Compound & Symmetry & Case & experimental value & Functional & Result \\
\hline
Al2Cr3Ge4 & Pmmn & (2 1 1) surface & - & r2SCAN meta-GGA & work function 4.4 eV \\
beta-YPS & - & temperature: 300 & thermal conductivity = 6.3 W/(m K) (polycrystal, 295 K, steady-state thermoreflectance) & r2SCAN meta-GGA & r2SCAN-BTE phonon thermal conductivity at 300 K, maximised over all directions 10.49 W m⁻¹ K⁻¹; direction-averaged phonon thermal conductivity of the isotopically pure crystal at 300 K from the Boltzmann transport equation with r2SCAN 8.31 W m⁻¹ K⁻¹; Γ_4ph/Γ_total of heat-carrying phonons at 300 K (r2SCAN, BTE) 15.8 %; cutoff MFP giving half of the total lattice thermal conductivity at 300 K by the BTE with the r2SCAN meta-GGA 40.1 nm; lattice contribution to the thermal conductivity along a at 300 K (Boltzmann transport, r2SCAN functional) 10.48 W m⁻¹ K⁻¹; b-axis κl at T = 300 K obtained by solving the BTE with the r²SCAN functional 6.22 W m⁻¹ K⁻¹ \\
ordered CsGe0.5Si0.5 & I-4c2 & - & - & r2SCAN meta-GGA & ρ 3.96 g/cm³; formation energy ΔEcp relative to the most competing phases 13 meV per atom; cohesive energy per atom 2.71 eV atom⁻¹ \\
PdMgO3 & C2/m & - & - & r2SCAN+rVV10 & average volume per atom 11 Å³ per atom \\
W3O6(P2O7) & P-62m & - & - & DFT (PBEsol) & magnetization M 0.0 μ_B/atom \\
YSbO4 & C2/c & wavelength: 193, thickness: 1000, diameter: 30, bias: 2, gap: HSE06, bands: semilocal & - & AMSET (on r2SCAN's bands) & electron mobility in the photodiode 84.1 cm²/Vs; photodiode hole mobility μh 3.7 cm²/Vs \\
TaCu2AgS4 & P-42m & - & - & Meep, on r2SCAN+rVV10 with the gap of HSE06 & wire-grid polarizer extinction ratio at 193 nm 22.3 dB; optical transmission through the wire-grid polarizer (WGP) at 193 nm 35 % \\
Ge3Te2Se6 & Cccm & - & - & r2SCAN+rVV10 & magnetization M 0.0 μ_B/atom \\